Simulation summary

r2SCAN predicts that Sc$_{5}$SbTe$_{4}$ in No. 87 has a net magnetization of 0.00 Bohr magnetons per atom.
HSE06 gives BaGeTeO$_{6}$ in No. 149 a volume of 14.6 Å3/atom.
r2SCAN gives Sr4Pd5PtP6 in Immm a G of 49 GPa and an E of 127 GPa.
HSE06 gives CaGe4O9 in C2 a calculated band gap of 5.17 eV.
r2SCAN gives Zr$_{2}$Ge in No. 140 a lowest principal value of ρ$_{e}$-ph at 300 K from r2SCAN with any correction for spin-orbit interaction of 12.26 μΩ·cm.
r2SCAN+rVV10 predicts that MgIr$_{2}$ in No. 63 has a calculated band gap of 0.00 eV.
r2SCAN+rVV10 gives Zr$_{2}$ZnAl$_{3}$ in No. 194 a width of the spectral range with hyperbolic behavior of 0.00 eV, a C*$_{ab}$ of 1, a lightness L* of 78, an a* (redness/greenness) of 0.00, a CIELAB yellow-blue coordinate b* of 1 and a smallest principal value of ħω_p of 2.56 eV.
HSE06 gives MgZrN$_{2}$ in No. 141 a κ$_{L}$ along the highest-κ$_{L}$ direction (BTE, HSE06, 300 K) of 13.56 W m-1 K-1 and a relative increase in HSE06 κ$_{ph}$ at T = 300 K with all elements monoisotopic of 2.19 %.
r2SCAN gives Y3ScO6 in Ia-3 a crystallographic density D$_{x}$ of 4.79 g/cm³, an E$_{compound}$ − E$_{competing}$ phases of 29 meV/atom and a cohesive energy of 7.19 eV/atom.
r2SCAN predicts that ErMn$_{6}$Sn$_{6}$ in No. 191 has a crystallographic density D$_{x}$ of 8.06 g/cm³, an E$_{compound}$ − E$_{competing}$ phases of 1 meV/atom and a D(E$_{F}$) of 0.52 per eV per atom.
BSE on r2SCAN gives Zn$_{2}$AlO$_{2}$N in No. 36 a linear dichroism in N K-edge XAS of 1.37 Mb and a BSE core-exciton binding energy of the first N K-edge peak of -1.1 eV.
r2SCAN gives Zr$_{3}$Bi in No. 82 a volume of 24.2 Å3/atom.
HSE06 predicts that inverse perovskite Ba$_{3}$SiO has a calculated band gap of 0.67 eV. Experimentally, Ba3SiO (Pnma) has a band gap of 0.62 eV (orthorhombic inverse perovskite, ceramic, 300 K, diffuse reflectance).
r2SCAN predicts that Ti$_{4}$MnRu$_{3}$ in No. 123 has a volume of 14.4 Å3/atom.
r2SCAN, Reuss's bound at 300 K predicts that L12 MnNi3 in Pm-3m has a bulk modulus in the Reuss approximation at T = 300 K from the r2SCAN meta-GGA of 178.8 GPa.
r2SCAN predicts that CaRe$_{2}$Si$_{2}$ in No. 74 has a volume of 17.9 Å3/atom.